First-principles data

## orthorhombic Cu2SiS3 (space group #44)
HSEsol results
computed smallest direct gap: 1.206 eV
shear modulus (Hill average): 38.59 GPa
Young's modulus (Hill average): 101.4 GPa
Poisson's ratio (Hill average): 0.314
longitudinal speed of sound in a polycrystal: 5.930 km/s
transverse speed of sound in a polycrystal: 3.090 km/s
experiment: Cu2SiS3 (Cc): band gap 2.56 eV (powder)

## tetragonal CdZn2BeTe4 (space group #111), in the unit cell of BeMgZn2Te4
r2SCAN results
computed smallest direct gap: 1.873 eV

## cubic RhZrAs (space group #216)
mBEEF results
computed smallest direct gap: 1.498 eV

## MgZnO2 (space group P-4m2), -2% uniaxial strain along [001]
HSE06 results
computed smallest direct gap: 3.714 eV
experiment: MgZnO2 (alloy, P63mc): band gap 4.5 eV (film)